Compound	Space group	Case	measured	Method	Atomic volume [Å^3/atom]
Al2GaPt	#63	-	-	SevenNet-l3i5 (machine-learned potential)	16.7
Zn3SnSe4	#160	-	-	DFT-r2SCAN	25.7
Ti3SeO5	#157	-	-	HSE06+D3	15.0
In2B4As3Sb3	P3m1	-	-	DFT (LDA)	19.8
ScAlN2	P3m1	-2.25% uniaxial strain along [11-20]	-	PET-MAD-S 1.6 (machine-learned potential)	12.3
NiScLiSi	#216	biaxially strained by -1.2% in the (001) plane	-	DFT-r2SCAN	12.9
MoPt2-type Pt2V	-	biaxially strained by -2.25% in the (010) plane	unstrained Pt2V (Immm): volume = 14.39 Å³/atom (diffraction)	DFT-PBEsol	13.9
Cu2YMg	#225	-	-	PET-MAD-S 1.6 (machine-learned potential)	18.3